Calculated properties

We ran DFT-r2SCAN on YIn2GaP4 (space group Pmm2) (remark: doubtful: it includes the strain energy of another functional's geometry) and found that its formation enthalpy is -0.4 eV atom⁻¹. When Ba1 Hf2 O6 Pb1 (space group Pmm2) is calculated with PBE+U (remark: doubtful), the hole effective mass (harmonic mean over directions) is 1.516 mₑ. We ran non-SCC DFTB (tight binding) on SiO2 (space group P3121) (+1.2% biaxial strain in the (0001) plane) and found that its total energy per atom referenced to zero strain is 0.841 meV atom⁻¹ and its mean in-plane normal stress in the tension-positive convention is 0.883 GPa. We ran DFT-PBE on Na2 O6 Ti1 W1 (space group R3) and found that its theoretical minimum direct energy gap is 2.255 eV. We ran DFT-PBE on C2 N3 Nb4 Zr1 (space group R-3m) (under an applied pressure of 5 GPa) and found that its theoretical band gap is 0.0 eV. When ordered GaTe0.25Se0.375S0.375 (space group P3m1) is calculated with DFT (LDA), the electron band mass is 0.11 mₑ. When Fe3PdN (space group Pm-3m) (+2.4% biaxial strain in the (001) plane) is calculated with BLYP, the theoretical band gap is 0.0 eV. We ran DFT-PBEsol on Cd2InGa3O8 (space group R-3m) (+2.4% biaxial strain in the (0001) plane) and found that its lattice strain Δd/d_0 of the (0001) planes is -1.779 %. We ran SCAN on ordered Ta0.5Nb0.5P (space group Pmm2) and found that its density of states within about 0.2 eV of the Fermi energy is 0.165 states/eV per atom and its avg. Fermi velocity v_F is 3.718 10⁵ m/s. We ran PBE+D3(BJ) on As2Sb2SeTe5 (space group Pm) (-1% biaxial strain in the (001) plane) and found that its volume is 28 A^3/atom. We ran vdW-DF on As3 C1 Mo2 Nb2 (space group P3m1) and found that its volume is 16 A^3/atom. We ran vdW-DF on Mo1 N2 Zr1 (space group P4/mmm) (remark: without LO-TO splitting) and found that its highest Γ-point phonon frequency is 451 cm^-1. When ordered Ta0.2Nb0.8N (space group Cm) (uniaxial strain ε = -1% along [001]) is calculated with PET-MAD-S 1.6 (machine-learned potential), the total energy per atom referenced to zero strain is 1.693 meV atom⁻¹ and the uniaxial stress σ (positive in tension) is -5.201 GPa. We ran DFT-PBEsol on orthorhombic perovskite barium titanate and found that its formation enthalpy is -3.2 eV atom⁻¹. Measurements on BaTiO3 (P4mm) find a formation enthalpy of -1659.8 kJ/mol (298 K). We ran HSE06@PBE on ordered Mg0.25Zn0.75S (space group P-43m) (-0.5% biaxial strain parallel to (111)) and found that its theoretical minimum direct energy gap is 3.379 eV. Measurements on Mg0.25Zn0.75S (alloy, P63mc) find a band gap of 3.95 eV (film, 300 K, optical transmission). When ordered Hf0.5Zr0.5O2 (space group P21/m) (-2% biaxial strain parallel to (001)) is calculated with DFT-PBEsol, the longest Hf–neighbour distance in the first coordination sphere is 2.084 Å and the lattice strain Δd/d_0 of the (001) planes is 1.622 %. We ran PET-OMat-S (machine-learned potential) on N2 Ta1 V1 (space group P-6) and found that its wavenumber of the lowest-lying optical phonon at the Brillouin zone centre (negative if imaginary) is 147.7 cm^-1. We ran DFT-PBE on delta′-dititanium nitride (+1.5% biaxial strain parallel to (001), zero out-of-plane strain) and found that its density of states within about 0.2 eV of the Fermi energy is 0.471 states/eV per atom, its total energy per atom referenced to zero strain is 8.209 meV atom⁻¹ and its mean in-plane normal stress in the tension-positive convention is 6.763 GPa. When Ge1 Pb2 S3 (space group P-3m1) is calculated with TASK (remark: doubtful), the electron band mass is 0.18 mₑ. We ran RPBE on ZnPb4Se4S4 (space group R3m) and found that its theoretical band gap is 0.0 eV. We ran PBE+U on Ag1 Co1 F6 Sc1 (space group P321) and found that its maximum local spin moment is 2.810 μ_B. We ran DFT-PBE on a sheet of Sn2GeMgO4 (remark: doubtful) and found that its electron band mass is 1.69 mₑ. We ran MACE-MPA-0 (machine-learned potential) on La1 O6 Ru1 Sr2 (space group R-3) and found that its wavenumber of the lowest-lying optical phonon at the Brillouin zone centre (negative if imaginary) is 90.81 cm^-1. When Nb1 Si6 V1 W1 (space group P2) is calculated with DFT-r2SCAN (remark: doubtful: it includes the strain energy of another functional's geometry), the formation enthalpy is -0.4 eV atom⁻¹.